Calculated properties

In the lab, CaFe2As2 (122-type iron arsenide, I4/mmm) shows a work function of 2.7 eV ((001) face, photoemission spectroscopy). We ran LDA on the collapsed tetragonal Ca122 (100) surface (t$_{film}$ = 3.9 Å) (remark: doubtful) and found that its electron work function is 4.4 eV.

When a (10-10) slab of copper(II) selenide (CuSe) [P6$_3$/mmc] (t$_{film}$ = 6.7 Å) is calculated with PBEsol, the electron work function is 5.5 eV.

We ran PBEsol on the NaTl-type LiCd (111) surface [Fd-3m] (t$_{film}$ = 3.9 Å) (remark: doubtful: the k-mesh, or the interpolation on it, may be too coarse) and found that its electron work function is 3.1 eV.

When the (111) surface of Zr3Al [Pm-3m] (10.0 Å film) is calculated with LDA, the electron work function is 4.4 eV.

When the CuSn$_4$ (110) surface [Ccce] (t$_{film}$ = 5.7 Å) is calculated with AM05, the electron work function is 4.1 eV.

We ran PBE on the YAuGe (11-20) surface [P6$_3$mc] (t$_{film}$ = 6.7 Å) and found that its electron work function is 4.2 eV.

When the ordered TiGe$_{0.5}$Si$_{1.5}$ (100) surface [C2] (t$_{film}$ = 6.3 Å) is calculated with PBEsol, the electron work function is 4.3 eV.

When a (0001) film of AuAg3 (about 10 Å thick, with Mg for the outermost Ag) is calculated with LDA, the electron work function is 4.0 eV.

When a neutral Si vacancy defect (site 3 of 3) in a sheet of Si$_3$H (32 atoms per supercell) is calculated with PBEsol, the electron work function is 4.7 eV.

When the (001) surface of MoAl12 [Im-3] (11.3 Å film) is calculated with optB88-vdW, the electron work function is 4.1 eV.

We ran r²SCAN on the Li$_5$TlIn (11-20) surface [R3m] (t$_{film}$ = 11.4 Å) and found that its electron work function is 3.6 eV.

When the (11-20) surface of InB3P2Sb2 [R3m] (5.6 Å film) is calculated with r²SCAN, the electron work function is 5.1 eV.

When a P atom occupying a Se lattice site in a sheet of hafnium diselenide (HfSe$_2$) (5.56% P doping) is calculated with PBEsol, the electron work function is 5.5 eV.

We ran PBEsol on the (10-10) surface of Cd3SSe2 [P-3m1] (10.2 Å film) and found that its electron work function is 4.5 eV.

When a sheet of NbSeTe [P63mc] (1 layer) is calculated with rev-vdW-DF2 (remark: doubtful), the electron work function is 5.2 eV.

When the AgCuIn$_6$ (110) surface [C2/m] (t$_{film}$ = 3.9 Å) is calculated with PBE, the electron work function is 4.0 eV.

When the B2 RuTi (110) surface (t$_{film}$ = 4.4 Å) is calculated with r²SCAN, the electron work function is 4.4 eV.

When a Sn atom occupying a Sb lattice site in a sheet of InSbSe$_2$Te (25% Sn doping) is calculated with PBE+D3 (remark: doubtful), the electron work function is 4.9 eV.

We ran PBEsol on the CoNi$_4$Al$_5$ (110) surface [P4/mmm] (t$_{film}$ = 6.0 Å) and found that its electron work function is 4.8 eV.

When the (110) surface of B2 RuAl [Pm-3m] (6.4 Å film) is calculated with r²SCAN, the electron work function is 4.8 eV.

We ran LDA on a (001) slab of dicobalt carbide (Co$_2$C) [Pnnm] (t$_{film}$ = 4.2 Å) and found that its electron work function is 5.5 eV.

Measurements on Ti (P63/mmc) find a work function of 4.33 eV (clean surface in vacuum). When the fcc titanium (110) surface (t$_{film}$ = 11.5 Å) is calculated with PBE, the electron work function is 3.3 eV.

We ran PBE on the (100) surface of LaScTe [P4/nmm] (4.4 Å film) and found that its electron work function is 3.1 eV.

We ran r²SCAN on the (110) surface of Heusler MnNi2Sb [Fm-3m] (4.2 Å film) and found that its electron work function is 4.3 eV.